Task: estimate the HSE06+D3 result for H2As2ZrO6 (P-3m1).
Answer: volume 14.0 Å³ per atom

Task: estimate the EAM (force field) result for NiPt4 (C2/m).
Answer: volume 14.2 Å³ per atom

Task: estimate the DFT-PBEsol result for Pt5AlSn (P4/mmm).
Answer: volume 16.5 Å³ per atom

Task: estimate the rigid-ion Morse (force field) result for K2NiF4-type Ca2SiO4 (+2% biaxial strain in the (100) plane).
Answer: volume 11.2 Å³ per atom
When unstrained Ca2SiO4 (P21/c) is measured, the volume is 12.32 Å³/atom (diffraction).

Task: estimate the DFT-HSE06 result for CdZnSn2As4 (I-4) (at 6 GPa).
Answer: volume 24.7 Å³ per atom

Q: What does DFT (LDA) give for Zr2TiVN4 (P3m1)?
A: The volume is 10.1 Å³ per atom.

Q: What does DFT-PBEsol give for fcc Pt?
A: The volume is 15.0 Å³ per atom.
Experimentally, Pt (Fm-3m) has a volume of 15.08 Å³/atom (diffraction).

Q: What does DFT-HSE06 give for TaRuCo (P63/mmc) (at 9 GPa)?
A: The volume is 13.1 Å³ per atom.